Simulation summary

Task: estimate the DFT (PBEsol) result for In₃PAsSb(100) surface in Imm2 (d_slab = 6.5 Å).
Answer: electron affinity χ 4.60 eV

Task: estimate the DFT (PBE) result for Li3LaPSb in P3m1.
Answer: ΔEf -0.93 eV atom⁻¹

Task: estimate the DFT (r2SCAN) result for TiAl(10-10) surface in P-3m1 (d_slab = 7.7 Å).
Answer: density of states within about 0.2 eV of the Fermi energy 0.960 states/eV per atom

Q: What does DFT (PBE) give for cuprite Cu₂O(111) surface (d_slab = 7.5 Å)?
A: The valence band maximum below the vacuum level is 4.85 eV.
Experiment gives the (111) surface of Cu2O (Pn-3m) an ionisation energy of 5.54 eV (cuprite, simple cubic, (111) face, 300 K, photoemission with 6 eV laser light).